When rhombohedral BaCNi (No. 166) is calculated with DFT-r2SCAN, the largest atomic moment is 0.83 μB and the size of the spin polarisation at Fermi level is 4 %.

When cubic GaMn3V4 (No. 229) is calculated with DFT-r2SCAN, the largest atomic moment is 3.01 μB, the magnetisation is 0.04 T and the size of the spin polarisation at Fermi level is 23 %.

When SrScZrAs3 (P21/m) is calculated with DFT-r2SCAN, the volume is 23.5 Å³/atom.

When cubic FeHf (No. 221) is calculated with DFT-r2SCAN, the shear modulus is 85 GPa and the Young's modulus is 216 GPa.

We ran r2SCAN+U on tetragonal CuO6Os2 (No. 136) and found that its density is 9.41 g/cm³, its energy above competing phases is -15 meV/atom and its states at Fermi level is 0.31 per eV per atom.

When orthorhombic GeMoS4Ti (No. 57) is calculated with r2SCAN+rVV10, the net magnetic moment is 0.00 μB/atom.

We ran DFT-r2SCAN on LaCoHf2N4 (Cmcm) and found that its density is 10.07 g/cm³, its energy above competing phases is 41 meV/atom, its cohesive energy is 6.58 eV/atom and its states at Fermi level is 0.23 per eV per atom.

When a (112)-oriented surface of tetragonal AlGeMn2Th (No. 107) is calculated with DFT-r2SCAN, the surface energy is 1.38 J/m2.

When Sc2Ir2B (Amm2) is calculated with DFT-r2SCAN, the net magnetic moment is 0.00 μB/atom.

When a (111)-oriented surface of tetragonal LaN2Ti (No. 129) is calculated with DFT-PBEsol, the work function is 2.81 eV.

When triclinic sodium niobate (NaNbO3) (No. 2) is calculated with DFT-r2SCAN, the formation energy is -2.59 eV/atom. Experiment gives NaNbO3 (orthorhombic perovskite, Pbcm) a formation enthalpy of -1299 kJ/mol (powder, 298 K, oxide melt solution calorimetry with thermochemical cycle).

We ran DFT-r2SCAN on hexagonal Cu2O6W (No. 193) and found that its volume is 9.9 Å³/atom.

When triclinic InLaN5Sc3 (No. 1) is calculated with DFT-r2SCAN, the formation energy is -1.54 eV/atom.

We ran DFT-PBEsol on tetragonal Al2Co2Ni (No. 107) (remark: the magnetic order is undecided) and found that its largest atomic moment is 0.72 μB, its magnetisation is 0.19 T, its size of the spin polarisation at Fermi level is 65 % and its lead of parallel spins over the best other order is 1 meV per magnetic atom.

When YNiNbO5 (Imm2) is calculated with r2SCAN+U, the computed least direct gap is 1.16 eV.

When trigonal Gd4O5 (No. 164) is calculated with DFT-r2SCAN, the density is 8.34 g/cm³, the energy above competing phases is 38 meV/atom, the cohesive energy is 6.77 eV/atom and the states at Fermi level is 0.05 per eV per atom.